First-principles data

GaIn2P2As (I-4m2, tetragonal) by HSE06@PBE -> calculated lowest direct bandgap 1.130 eV
PtHfSi (F-43m, cubic), biaxially strained by +1.5% in the (111) plane by rSCAN -> calculated lowest direct bandgap 2.336 eV
B2NP (P3m1, trigonal), biaxially strained by -1.5% in the (0001) plane by GFN1-xTB (tight binding) -> calculated lowest direct bandgap 1.438 eV
KF (Fm-3m, cubic) by GW (G0W0 from PBE) -> calculated lowest direct bandgap 9.847 eV [experimental value: band gap 10.8 eV (rock salt, mostly low-temperature values)]
BaAlSiH (P3m1) by HSE06@PBE -> calculated lowest direct bandgap 1.665 eV
zinc-blende CdTe (F-43m), +2% biaxial strain in the (001) plane by PBEsol+SOC -> calculated lowest direct bandgap 0.269 eV [experimental value: unstrained CdTe (F-43m): band gap 1.49 eV (300 K)]
YLiS2 (R-3m, rhombohedral), with the lattice vectors of LiYSe2 by WC -> calculated lowest direct bandgap 3.016 eV
wurtzite BP, under 3 GPa pressure by WC -> calculated lowest direct bandgap 2.726 eV [experimental value: BP (F-43m): smallest direct gap 4.25 eV (film, photo- and electroreflectance)]
AlN (F-43m) by DFT-LDA -> calculated lowest direct bandgap 4.379 eV [experimental value: AlN (F-43m): smallest direct gap 5.93 eV (film, spectroscopic ellipsometry)]
AlBAs2 (P-4m2, tetragonal), +1% strain along the [100] axis, no transverse cell relaxation by PBE+D3(BJ) -> calculated lowest direct bandgap 0.598 eV
GaSrSiH (P3m1, trigonal), +3.6% (0001) biaxial strain, out-of-plane dimension fixed by HSE06@PBE -> calculated lowest direct bandgap 1.086 eV
BaLiAs (P-6m2, hexagonal) by DFT-LDA -> calculated lowest direct bandgap 0.441 eV
MgCN2 (R-3m, rhombohedral) by DFT-LDA -> calculated lowest direct bandgap 4.501 eV
Mg2Si (Fm-3m), +2% uniaxial strain along [111] by HSEsol -> calculated lowest direct bandgap 2.353 eV [experimental value: unstrained Mg2Si (Fm-3m): smallest direct gap 2.17 eV (roughly, at 77 K, by reflectivity)]
Sr2NH (R-3m, rhombohedral) by HSE06+D3(BJ) -> calculated lowest direct bandgap 2.781 eV
rutile SnO2 (P4_2/mnm, tetragonal), biaxially strained by +0.75% in the (001) plane by hybrid DFT (HSE06) -> calculated lowest direct bandgap 2.550 eV [experimental value: unstrained SnO2 (P42/mnm): band gap 3.6 eV (bulk)]
ordered Mg0.5Zn0.5O (P3m1, trigonal), biaxially strained by +1.5% in the (0001) plane by HSE06@PBE -> calculated lowest direct bandgap 3.577 eV [experimental value: Mg0.5Zn0.5O (alloy, P63mc): band gap 4.5 eV (film)]
rhombohedral GeTe by PW91 -> calculated lowest direct bandgap 0.762 eV
Ga2PN (P-4m2) by PBE0 -> calculated lowest direct bandgap 1.025 eV
SrGaSnH (P3m1), on the lattice of SrGaGeH by DFT (PBEsol) (remark: doubtful: the gap is so narrow that the bands may be crossed or inverted) -> calculated lowest direct bandgap 1.216 eV
HfSe2 (P2_1/c, monoclinic) by DFT (PBEsol) -> calculated lowest direct bandgap 0.796 eV [experimental value: HfSe2 (1T, P-3m1): smallest direct gap 2.02 eV (reflectivity)]
SiGe (P-3m1) by SCAN -> calculated lowest direct bandgap 0.342 eV
rock-salt ZnO (Fm-3m) by HSE06@PBE -> calculated lowest direct bandgap 3.807 eV [experimental value: ZnO (P63mc): band gap 3.4 eV (0 K)]
antifluorite Rb2Te (Fm-3m, cubic), -1% [001] uniaxial strain by DFT-LDA -> calculated lowest direct bandgap 2.142 eV
B1 NaCl by hybrid DFT (HSE06) -> calculated lowest direct bandgap 6.459 eV [experimental value: band gap 8.5 eV (rock-salt, approximate)]
ZnCa2N2 (I4/mmm, tetragonal), under 8 GPa pressure by DFT (PBE) -> calculated lowest direct bandgap 1.031 eV [experimental value: ZnCa2N2 (crystalline ZnCa2N2, I4/mmm) at ambient pressure: smallest direct gap 1.9 eV (powder)]
NbFeSb (F-43m) by DFT-LDA -> calculated lowest direct bandgap 1.124 eV
B2AsSb (R3m, rhombohedral) by HSE06@PBE -> calculated lowest direct bandgap 2.162 eV
CaAlSiH (P3m1), -3% biaxial strain in the (0001) plane, other dimensions held by HSE06@PBE -> calculated lowest direct bandgap 1.904 eV
InAgCs2Cl6 double perovskite (Fm-3m, cubic) by GLLB-SC -> calculated lowest direct bandgap 2.511 eV
CoVSi (F-43m, cubic) by DFT-LDA -> calculated lowest direct bandgap 0.965 eV
zincblende GaP (F-43m, cubic), under 1.5 GPa pressure by HSE06@PBE -> calculated lowest direct bandgap 2.963 eV [experimental value: GaP (zincblende, F-43m) at ambient pressure: smallest direct gap 2.78 eV (300 K)]